Calculated properties

We ran PET-OMAD-S (machine-learned potential) on Sn4ZnTe5 (I4/mmm) and found that its second-order elastic constant C44 is 9.94 GPa, its Voigt-Reuss-Hill Poisson ratio ν_VRH is 0.298, its polycrystalline longitudinal elastic wave velocity vl is 3.298 km s⁻¹, its polycrystalline transverse sound velocity is 1.768 km s⁻¹ and its θD from elastic constants is 190.6 K.

When Sc2PI3 (P4/mmm) is calculated with MACE-MPA-0 (machine-learned potential), the second-order elastic constant C44 is 16.09 GPa, the Voigt-Reuss-Hill Poisson ratio ν_VRH is 0.243, the polycrystalline longitudinal elastic wave velocity vl is 3.993 km s⁻¹, the polycrystalline transverse sound velocity is 2.326 km s⁻¹ and the θD from elastic constants is 246.0 K.

When Au3Bi3In2Sn (P3m1, #156) is calculated with SevenNet-0 (machine-learned potential), the second-order elastic constant C44 is 8.33 GPa.

When ordered GaP0.25As0.25Sb0.5 (P3m1, #156) is calculated with GGA-PBEsol (remark: doubtful), the second-order elastic constant C44 is 28.20 GPa, the Voigt-Reuss-Hill Poisson ratio ν_VRH is 0.332, the empirically predicted hardness HV is 3.466 GPa, the polycrystalline longitudinal elastic wave velocity vl is 4.176 km s⁻¹, the polycrystalline transverse sound velocity is 2.093 km s⁻¹ and the θD from elastic constants is 239.4 K.

Measurements on Si (Fd-3m) find a Poisson's ratio of 0.27 (single crystal, in (100) plane), a microindentation hardness of 1150 kgf/mm² and a transverse speed of sound of 5.84 km/s (approximate). Measurements on Si (diamond structure, Fd-3m) find a longitudinal speed of sound of 8.433 km/s. Measurements on Si (phase not stated) find a Debye temperature of 647 K (elastic-limit (low-temperature) value, semiconducting phase). We ran GGA-PBEsol on R8 elemental silicon and found that its second-order elastic constant C44 is 61.77 GPa, its Voigt-Reuss-Hill Poisson ratio ν_VRH is 0.214, its empirically predicted hardness HV is 9.149 GPa, its polycrystalline longitudinal elastic wave velocity vl is 7.954 km s⁻¹, its polycrystalline transverse sound velocity is 4.800 km s⁻¹ and its θD from elastic constants is 605.9 K.

When YGa2AlO6 (R3, #146) is calculated with MACE-MPA-0+D3(BJ) (machine-learned potential), the second-order elastic constant C44 is 72.41 GPa, the Voigt-Reuss-Hill Poisson ratio ν_VRH is 0.302, the polycrystalline longitudinal elastic wave velocity vl is 6.987 km s⁻¹, the polycrystalline transverse sound velocity is 3.721 km s⁻¹ and the θD from elastic constants is 567.9 K.

In experiments on Nb0.5Ta0.5 (alloy, Im-3m), the Debye temperature is 239 K (calorimetric, T³ term of normal-state heat capacity). When ordered Nb0.5Ta0.5 (Pm-3m, #221) is calculated with GGA-PBEsol, the second-order elastic constant C44 is 51.52 GPa, the Voigt-Reuss-Hill Poisson ratio ν_VRH is 0.370, the polycrystalline longitudinal elastic wave velocity vl is 4.573 km s⁻¹, the polycrystalline transverse sound velocity is 2.077 km s⁻¹ and the θD from elastic constants is 268.1 K.

We ran PET-OMAD-S (machine-learned potential) on Li4SnO4 (I4/m, #87) and found that its second-order elastic constant C44 is 5.89 GPa and its Voigt-Reuss-Hill Poisson ratio ν_VRH is 0.374.

We ran CHGNet 0.3.0 (machine-learned potential) on Ca2TiGeO6 (P4/mmm, #123) and found that its second-order elastic constant C44 is 93.95 GPa, its Voigt-Reuss-Hill Poisson ratio ν_VRH is 0.279, its polycrystalline longitudinal elastic wave velocity vl is 8.520 km s⁻¹, its polycrystalline transverse sound velocity is 4.719 km s⁻¹ and its θD from elastic constants is 696.7 K.

When HgZnSTe (P-4m2) is calculated with MACE-MPA-0 (machine-learned potential), the second-order elastic constant C44 is 11.21 GPa, the Voigt-Reuss-Hill Poisson ratio ν_VRH is 0.366, the polycrystalline longitudinal elastic wave velocity vl is 3.115 km s⁻¹, the polycrystalline transverse sound velocity is 1.431 km s⁻¹ and the θD from elastic constants is 157.8 K.

We ran MACE-MPA-0 (machine-learned potential) on Mg2NbGeO6 (R3, #146) and found that its second-order elastic constant C44 is 64.65 GPa, its Voigt-Reuss-Hill Poisson ratio ν_VRH is 0.288, its polycrystalline longitudinal elastic wave velocity vl is 6.849 km s⁻¹, its polycrystalline transverse sound velocity is 3.737 km s⁻¹ and its θD from elastic constants is 560.8 K.

When Ta2ZrN3 (P-62m, #189) is calculated with PET-OMAD-S (machine-learned potential), the second-order elastic constant C44 is 182.8 GPa.

Experiment gives Pd (Fm-3m) a C44 of 71.73 GPa (cubic, single crystal, 300 K), a Poisson's ratio of 0.39 (296 K, annealed), a longitudinal speed of sound of 4540 m/s (fcc, 293 K), a transverse speed of sound of 1.958 km/s (298 K, quasi-isotropic) and a Debye temperature of 275 K. When Pd (Fm-3m) is calculated with optB88-vdW, the second-order elastic constant C44 is 69.70 GPa, the Voigt-Reuss-Hill Poisson ratio ν_VRH is 0.381, the polycrystalline longitudinal elastic wave velocity vl is 4.440 km s⁻¹, the polycrystalline transverse sound velocity is 1.946 km s⁻¹ and the θD from elastic constants is 263.6 K.

When PbGe3 (P-4m2, #115) is calculated with PET-OMat-S (machine-learned potential), the second-order elastic constant C44 is 31.49 GPa, the Voigt-Reuss-Hill Poisson ratio ν_VRH is 0.283, the polycrystalline longitudinal elastic wave velocity vl is 3.543 km s⁻¹, the polycrystalline transverse sound velocity is 1.949 km s⁻¹ and the θD from elastic constants is 211.6 K.

We ran rigid-ion Morse (force field) on Ba2SrZr3O9 (P4/mmm, #123) and found that its second-order elastic constant C44 is 77.76 GPa, its Voigt-Reuss-Hill Poisson ratio ν_VRH is 0.262, its polycrystalline longitudinal elastic wave velocity vl is 7.336 km s⁻¹, its polycrystalline transverse sound velocity is 4.169 km s⁻¹ and its θD from elastic constants is 564.0 K.

We ran PET-OMAD-S (machine-learned potential) on GaAlBN3 (P3m1, #156) and found that its second-order elastic constant C44 is 104.3 GPa, its Voigt-Reuss-Hill Poisson ratio ν_VRH is 0.308, its empirically predicted hardness HV is 14.76 GPa, its polycrystalline longitudinal elastic wave velocity vl is 8.871 km s⁻¹, its polycrystalline transverse sound velocity is 4.676 km s⁻¹ and its θD from elastic constants is 741.3 K.

When InGaAlN3 (P3m1) is calculated with PET-OMat-S (machine-learned potential), the second-order elastic constant C44 is 104.7 GPa, the Voigt-Reuss-Hill Poisson ratio ν_VRH is 0.241, the polycrystalline longitudinal elastic wave velocity vl is 7.245 km s⁻¹, the polycrystalline transverse sound velocity is 4.234 km s⁻¹ and the θD from elastic constants is 640.6 K.

When La4FeRu3Si4 (I-42m, #121) is calculated with SevenNet-l3i5 (machine-learned potential), the second-order elastic constant C44 is 20.90 GPa.

We ran PET-MAD-S 1.6 (machine-learned potential) on CaGa2Sb2 (R-3m, #166) and found that its second-order elastic constant C44 is 27.99 GPa, its Voigt-Reuss-Hill Poisson ratio ν_VRH is 0.267, its polycrystalline longitudinal elastic wave velocity vl is 4.000 km s⁻¹, its polycrystalline transverse sound velocity is 2.256 km s⁻¹ and its θD from elastic constants is 246.0 K.

When PbSnS2 (R-3m, #166) is calculated with PET-OMat-S (machine-learned potential), the second-order elastic constant C44 is 42.79 GPa, the Voigt-Reuss-Hill Poisson ratio ν_VRH is 0.290, the polycrystalline longitudinal elastic wave velocity vl is 3.793 km s⁻¹, the polycrystalline transverse sound velocity is 2.064 km s⁻¹ and the θD from elastic constants is 231.4 K.

When MnFe2Ni (P3m1) is calculated with MEAM (force field), the second-order elastic constant C44 is 43.74 GPa, the Voigt-Reuss-Hill Poisson ratio ν_VRH is 0.355, the polycrystalline longitudinal elastic wave velocity vl is 5.470 km s⁻¹, the polycrystalline transverse sound velocity is 2.591 km s⁻¹ and the θD from elastic constants is 381.9 K.

In experiments on CdO (cubic, Fm-3m), the Debye temperature is 415 K. We ran GGA-PBE on wurtzite CdO (P63mc) (remark: doubtful) and found that its second-order elastic constant C44 is 18.13 GPa, its Voigt-Reuss-Hill Poisson ratio ν_VRH is 0.407, its polycrystalline longitudinal elastic wave velocity vl is 4.301 km s⁻¹, its polycrystalline transverse sound velocity is 1.699 km s⁻¹ and its θD from elastic constants is 222.1 K.

We ran PET-MAD-S 1.6 (machine-learned potential) on Zn5HgS3Te3 (P3m1, #156) and found that its second-order elastic constant C44 is 20.68 GPa, its Voigt-Reuss-Hill Poisson ratio ν_VRH is 0.307, its polycrystalline longitudinal elastic wave velocity vl is 3.981 km s⁻¹, its polycrystalline transverse sound velocity is 2.101 km s⁻¹ and its θD from elastic constants is 238.9 K.

In experiments on NiCl2 (R-3m), the ordered moment is 2.11 μB (for Ni). We ran vdW-DF-cx on CdCl2-type nickelous chloride (R-3m, #166) and found that its second-order elastic constant C44 is 7.36 GPa, its max. atomic spin moment ms is 1.424 Bohr magnetons and its Voigt-Reuss-Hill Poisson ratio ν_VRH is 0.263.